DFT results

[PET-OMat-S (machine-learned potential)] Be2Mg2TeSe3 (R3m, No. 160): formation energy = -0.77 eV/atom
[HSE06@PBE] PbZrCa2O6 (P4/mmm, No. 123): computed band gap = 3.74 eV
[DFT (PBEsol)] NbTaLiNaO6 (R3, No. 146): formation energy = -2.68 eV/atom
[DFT (PBE)] CdZnP2S6, isolated sheet, +2% biaxial strain in its plane: electron affinity = 4.49 eV
[DFT (r2SCAN)] Bi5SbSeTe8, isolated sheet, +1.5% uniaxial strain along a shortest lattice vector: computed smallest direct gap = 1.222 eV
[DFT (r2SCAN)] ThAu2Al2 (P4/nmm), +1.5% biaxial strain in the (110) plane, other dimensions held: density of states within about 0.2 eV of the Fermi level = 0.372 states/eV per atom, energy relative to the unstrained cell = 7.753 meV/atom, mean in-plane stress, positive in tension = 3.969 GPa
[HSE06@PBE] Ba2ZrSnO6 (P4/mmm): computed band gap = 4.05 eV [observed: BaZr0.5Sn0.5O3 (alloy, Pm-3m): band gap 4.2 eV (UV-vis diffuse reflectance at room temperature)]
[DFT (r2SCAN)] Zn2La (Imma, No. 74), +0.8% biaxial strain in the (001) plane: volume = 22.2 Å³/atom [observed: unstrained Zn2La (Imma): volume 23.00 Å³/atom (diffraction)]
[BLYP] aluminum telluride (R3, No. 146), +3% shear strain between [1-100] and [0001]: electron effective mass = 0.16 m_e
[vdW-DF-cx] ScCu3Se3 (R-3): volume = 18.4 Å³/atom
[DFT (PBE)] In3AsSb2 (I4/mmm), -1.5% biaxial strain in the (001) plane: volume = 26.7 Å³/atom
[DFT-LDA] LiDyS2 (R-3m): density of states within about 0.2 eV of the Fermi level = 3.620 states/eV per atom, mean Fermi velocity = 0.175 10⁵ m/s, spin polarisation near the Fermi level = -100 %, largest spin moment on one atom = 4.810 μB
[DFT (PBEsol)] Al6AuPtLa2 (Cm, No. 8), at 1 GPa (remark: doubtful): density of states within about 0.2 eV of the Fermi level = 0.366 states/eV per atom
[optB88-vdW] Ga2SeS (P3m1, No. 156): computed smallest direct gap = 1.029 eV
[DFT (PBEsol)] GaSc4YN6 (Cmmm, No. 65): formation energy = -1.62 eV/atom
[DFT (r2SCAN)] Sb2SeTe2, sheet, +1.5% uniaxial strain along a shortest lattice vector (remark: doubtful): electron affinity = 4.24 eV
[PET-OMat-S (machine-learned potential)] In4Cu7Co (P-3m1, No. 164): lowest optical phonon at the zone centre (negative if imaginary) = 23.57 cm⁻¹
[SevenNet-0 (machine-learned potential)] LaAgTe2 (R-3m, No. 166) (remark: without LO-TO splitting): highest zone-center phonon = 109 cm-1
[MACE-MPA-0 (machine-learned potential)] rutile SnO2 (P42/mnm): energy relative to the P63/mmc structure = -467.9 meV/atom
[DFT (r2SCAN)] AlGa3P4 (Cm, No. 8), +1% biaxial strain in the (010) plane (remark: doubtful): electron effective mass = 0.33 m_e
[DFT (PBEsol)] B2NP (R3m) (remark: without LO-TO splitting): highest zone-center phonon = 989 cm-1
[DFT-LDA] BiSb3Se6 (R3m, No. 160): formation energy = -0.28 eV/atom
[PET-OMat-S (machine-learned potential)] CuCo (C2/m, No. 12), -1.6% uniaxial strain along [100]: energy relative to the unstrained cell = 1.417 meV/atom, uniaxial stress, positive in tension = -2.244 GPa
[PET-OMAD-S (machine-learned potential)] orthorhombic PtSi (Pnma), +3% uniaxial strain along [100], other dimensions held: energy relative to the unstrained cell = 9.537 meV/atom, uniaxial stress, positive in tension = 6.611 GPa
[rSCAN] Sn2LaNaO6 (Fm-3m, No. 225): computed smallest direct gap = 2.514 eV
[PET-OMat-S (machine-learned potential)] CrTi2N3 (Immm, No. 71), +4.5% shear strain between [100] and [010]: energy relative to the unstrained cell = 6.521 meV/atom, shear stress = 4.966 GPa
[optB88-vdW] Mo3ReS8 (P-6m2), +0.8% biaxial strain in the (0001) plane: density of states within about 0.4 eV of the Fermi level = 0.266 states/eV per atom
[DFT (PBE)] Cr6Co6B (Fd-3m): formation energy = 0.12 eV/atom
[HSE06@PBE] Cd2MgS2Se (P3m1, No. 156), -1.6% biaxial strain in the (11-20) plane: computed smallest direct gap = 1.980 eV
[DFT (PBEsol)] Al6GaN7 (R3m, No. 160), -1.5% biaxial strain in the (0001) plane: volume = 10.4 Å³/atom
[PBE+D3(BJ)] BiLiCl4 (C2/m, No. 12): lowest optical phonon at the zone centre (negative if imaginary) = 65.32 cm⁻¹
[DFT (r2SCAN)] TaW2 (I4/mmm): density of states within about 0.2 eV of the Fermi level = 0.371 states/eV per atom, mean Fermi velocity = 8.102 10⁵ m/s